Computed values

Q: What does r2SCAN+D3(BJ) give for ordered MoS1.75Se0.25 (P3m1, trigonal)?
A: The unit cell dimension a is 3.185 Å and the cell length c is 24.82 Å.

Measurements on BiB3O6 (C2) find a = 7.12, b = 4.995, c = 6.508 Å (four-circle X-ray diffraction, on the paper's own axes).
Q: What does DFT-r2SCAN give for BIBO (BiB3O6)?
A: The unit cell dimension a is 7.088 Å, the lattice parameter b is 5.081 Å and the cell length c is 6.546 Å.

Task: estimate the DFT-PBEsol result for Pb substituting for Sb in half-Heusler TiCoSb (F-43m) (1 in 8).
Answer: unit cell dimension a 5.835 Å, average distance from the dopant site to its 4 nearest neighbors 2.583 Å and lattice volume change on a per-atom basis 0.941 %

Q: What does DFT-PBEsol give for InGaCdO4 (Cm, monoclinic)?
A: The unit cell dimension a is 5.859 Å, the lattice parameter b is 3.383 Å, the cell length c is 9.244 Å, the mass density is 6.693 g/cm3, the average nearest-neighbor distance ⟨d_NN⟩ is 2.040 Å and the average nearest-neighbor distance around Cd (CN = 4) is 2.159 Å.

Q: What does DFT-PBEsol give for NbWTe4 (Pmn21)?
A: The unit cell dimension a is 3.491 Å, the lattice parameter b is 6.463 Å, the cell length c is 13.29 Å, the mass density is 8.719 g/cm3, the average nearest-neighbor distance ⟨d_NN⟩ is 2.744 Å and the average nearest-neighbor distance around Nb (CN = 8) is 2.823 Å.

Task: estimate the DFT-PBEsol result for LuNiBi (I-4m2) (under -1% of biaxial strain in the (001) plane).
Answer: unit cell dimension a 4.413 Å and cell length c 6.347 Å

Task: estimate the DFT-PBEsol result for ZrTi4N5 (I4/m).
Answer: unit cell dimension a 6.772 Å, cell length c 4.304 Å, mass density 5.935 g/cm3, average nearest-neighbor distance ⟨d_NN⟩ 2.084 Å and minimum distance between any two atoms 2.067 Å

Task: estimate the PBE+D3(BJ) result for Pt2SSe2Te (P3m1).
Answer: unit cell dimension a 3.804 Å and cell length c 9.546 Å

Q: What does DFT-PBEsol give for Pt substituting for Cu (8-fold site) in CoCu3Al2 (R-3m) (8.33% Pt)?
A: The unit cell dimension a is 3.867 Å, the cell length c is 20.11 Å, the average distance from the dopant site to its 8 nearest neighbors is 2.524 Å and the lattice volume change on a per-atom basis is 1.177 %.

Task: estimate the DFT-PBEsol result for TiSnSe4 (Imma, orthorhombic).
Answer: unit cell dimension a 7.013 Å, lattice parameter b 7.681 Å, cell length c 10.73 Å, mass density 5.544 g/cm3, average nearest-neighbor distance ⟨d_NN⟩ 2.584 Å and minimum distance between any two atoms 2.548 Å

Q: What does DFT-PBEsol give for Si incorporated on the N sublattice (site 6 of 6) in InAl5N6 (P3m1, trigonal) (1-in-24 replacement)?
A: The unit cell dimension a is 3.178 Å, the cell length c is 15.79 Å, the average distance from the dopant site to its 4 nearest neighbors is 2.360 Å and the lattice volume change on a per-atom basis is 2.387 %.

Task: estimate the DFT-PBEsol result for Zr incorporated on the Hf sublattice in HfTi2N3 (P-3m1, trigonal) (x_Zr = 16.7%).
Answer: unit cell dimension a 3.060 Å, cell length c 14.86 Å, average distance from the dopant site to its 6 nearest neighbors 2.232 Å and lattice volume change on a per-atom basis 0.239 %

Q: What does DFT-PBEsol give for Ga substituting for Ge in GeSi2C2Sn (P3m1) (1 in 4)?
A: The unit cell dimension a is 3.451 Å, the cell length c is 8.859 Å, the average distance from the dopant site to its 3 nearest neighbors is 2.307 Å and the lattice volume change on a per-atom basis is -0.808 %.

In the lab, SiSe2 (Ibam) shows a = 5.998 Å (structure determination, on the paper's own axes).
Task: estimate the PBE+D3(BJ) result for SiSe2 (Ibam, orthorhombic).
Answer: unit cell dimension a 5.849 Å, lattice parameter b 9.427 Å and cell length c 5.840 Å

Task: estimate the DFT-r2SCAN result for B incorporated on the C sublattice (site 3 of 4) in ordered Ge0.5Si2Sn0.5C2 (R3m, rhombohedral) (x_B = 25%).
Answer: unit cell dimension a 3.327 Å, cell length c 42.98 Å, average distance from the dopant site to its 4 nearest neighbors 2.023 Å and lattice volume change on a per-atom basis 4.738 %

Task: estimate the DFT-r2SCAN result for O substituting for N (site 3 of 5) in Ga6N5P (Cm) (1 in 10).
Answer: unit cell dimension a 17.40 Å, lattice parameter b 3.313 Å, cell length c 5.332 Å, average distance from the dopant site to its 4 nearest neighbors 2.056 Å and lattice volume change on a per-atom basis 1.313 %